DFT-PBEsol run on Pd4NiCuGa2 (P4/mmm) finished: formation energy = -0.5 eV per atom
OFR2 run on Ca2ZrPdO6 (Fm-3m) finished: formation energy = -2.4 eV per atom
DFT (LDA) run on magnesium orthosilicate (C2/m) finished: formation energy = -3.1 eV per atom [measured: Mg2SiO4 (forsterite, Pnma): formation enthalpy = -2178 kJ/mol (298 K)]
DFT (r2SCAN) run on Co2N (Pnnm) (remark: doubtful) finished: formation energy = 0.2 eV per atom
DFT (LDA) run on Cu₄Pd₃Mn (Immm) (remark: doubtful: it includes the strain energy of another functional's geometry) finished: formation energy = 0.0 eV per atom
DFT-PBEsol run on Cd₂Pb₂S₃Se (R3m) finished: formation energy = -0.5 eV per atom
DFT (r2SCAN) run on AgCa₂SbS₄ (Imma), ordered, space group Imma, 46% unlike pairs finished: formation energy = -1.3 eV per atom
DFT (r2SCAN) run on CuZnAlSe3 (Cm) finished: formation energy = -0.7 eV per atom
DFT-PBEsol run on Sn₂TiSc₃N₂ (P3m1) finished: formation energy = -1.4 eV per atom
hybrid DFT (HSE06) run on Cu₄Ge₂Se₃S₃ (Pmm2), ordered, space group Pmm2, 56% unlike pairs (remark: doubtful: it includes the strain energy of another functional's geometry) finished: formation energy = -0.4 eV per atom
hybrid DFT (HSE06) run on Ir₇Ni₂CoFe₂ (Cmm2) (remark: doubtful) finished: formation energy = -0.1 eV per atom
r²SCAN+D3(BJ) run on BiTe (Fm-3m) (remark: doubtful: it includes the strain energy of another functional's geometry) finished: formation energy = -0.1 eV per atom [measured: BiTe (P-3m1): formation enthalpy = -34 kJ/mol (298 K, EMF of concentration cells)]
SCAN+rVV10 run on ScBiS3 (R3c) (remark: doubtful: it includes the strain energy of another functional's geometry) finished: formation energy = -1.3 eV per atom
r²SCAN+rVV10 run on Sn₃Cd₂MgO₆ (P4mm) finished: formation energy = -1.4 eV per atom
PET-OMat-S (machine-learned potential) run on InAl2NAs2 (P3m1) finished: formation energy = -0.2 eV per atom
DFT (r2SCAN) run on HgIn₄Te₃ (P2/c) finished: formation energy = -0.3 eV per atom